First-principles data

formula, space group, case, theory, remark, ionization energy [eV], experiment
B5PAs2Sb2, Imm2, "(010) surface, 6.9 Å film", HSE06, -, 5.25, -
BiSeBr, "P63mc, hexagonal", "two-dimensional structure, 3 layers", r2SCAN-L, doubtful, 6.57, -
CdCo2F6 (cadmium cobalt fluoride), "P-31m, trigonal", "(10-10) surface, 13.4 Å film", BLYP, -, 5.09, -
Bi2STeI2, -, "neutral vacancy on the Bi sublattice (V_Bi) (next to 3 I, 2 S and 1 Te) in a sheet, 36-atom cell", r2SCAN, doubtful, 5.89, -
KLiZnTe2 (potassium lithium zinc telluride), "C2/m, monoclinic", "(100) surface, 12.0 Å film", HSE06, -, 4.65, -
CuZn2P2O8, "P-1, triclinic", "(001) surface, 12.3 Å film", r2SCAN+D3(BJ), -, 7.58, -
BaHfS3 (barium hafnium sulfide), "R-3c, rhombohedral", "(10-10) surface, 6.1 Å film", r2SCAN, -, 5.91, -
InAlO3, -, "(100) film, about 10 Å thick (on the ordered crystal's own axes)", PBEsol, -, 6.79, -
InAlPSb, P3m1, "(11-20) surface, 4.2 Å film", PBEsol, -, 5.44, -
YZnPS, -, "Se substituting for S in a sheet, 1 in 8", HISS, doubtful, 7.08, -
NbCuTe2 (niobium copper telluride), "P21/m, monoclinic", "(010) surface, 7.5 Å film", r2SCAN+SOC, -, 4.68, -
ZrSn4S10 (zirconium tin sulfide), -, "P-on-S substitution (P_S) (site 2 of 5) in a sheet, 1 in 20", HSE06, doubtful, 6.80, -
GaAl2N3 (gallium aluminum nitride), "I-4m2, tetragonal", "(100) surface, 4.7 Å film", r2SCAN, -, 5.43, -
Mg2Cd3SSe4, "R3m, rhombohedral", "(11-20) surface, 6.3 Å film", r2SCAN, -, 6.04, -
AsSeCl, -, two-dimensional structure, WC, -, 5.71, -
Ba2HgAsSb, "P21/m, monoclinic", "(010) surface, 4.7 Å film", PBEsol, -, 3.69, -
HfGeSi2O8, "Cmm2, orthorhombic", "(100) surface, 9.2 Å film", TM, -, 7.03, -
ordered In0.5Ga0.5Sb, "Pmc21, orthorhombic", "(110) surface, 15.4 Å film", LDA, -, 4.68, -
ZnAs2 (zinc arsenide), "P21/c, monoclinic", "(001) surface, 3.9 Å film", r2SCAN, -, 5.38, -
PtSe2Br2, -, two-dimensional structure, HSE06, -, 6.47, -
PbFCl-type CeOCl, P4/nmm, "(100) surface, 4.0 Å film", r2SCAN, -, 3.83, -
Cd3Hg2S2Te3, Cm, "(010) surface, 6.6 Å film", r2SCAN, -, 5.59, -
Ga4TeSeS2, -, "As-on-Se substitution (As_Se) in a sheet, 1 in 4", HSEsol, doubtful, 5.90, -
Ag2HgGeSeTe3, "Cm, monoclinic", "(010) surface, 13.3 Å film", PBEsol, -, 5.24, -
double perovskite CaHe2ZrF6, -, "(110) surface, 9.0 Å film", r2SCAN, -, 8.74, -
InGa3N2As2, "R3m, rhombohedral", "(11-20) surface, 5.4 Å film", HSE12s+SOC, -, 5.33, -
Li2NiO2, P-3m1, "(0001) surface, 4.9 Å film", WC, -, 2.35, -
RbGeF2Cl, "P21/m, monoclinic", "(010) surface, 15.0 Å film", SG4, -, 5.78, -
HgGa4As4S, "R3m, rhombohedral", "(11-20) surface, 4.0 Å film", AM05, "doubtful: the cells may differ in a second way, such as a distortion that only some of them made, so their differences needn't come from the stated change", 5.30, -
Li2O (lithium oxide), "P42/mnm, tetragonal", "(001) surface, 9.2 Å film", mTASK, -, 4.63, -
CdS (cadmium sulfide), "R3m, rhombohedral", "(11-20) surface, 8.2 Å film", GAM, -, 6.14, CdS (P63mc): ionisation energy 7.26 eV (photoemission)
SrGeF6, "R-3m, rhombohedral", "(11-20) surface, 3.6 Å film", HSEsol, -, 10.74, -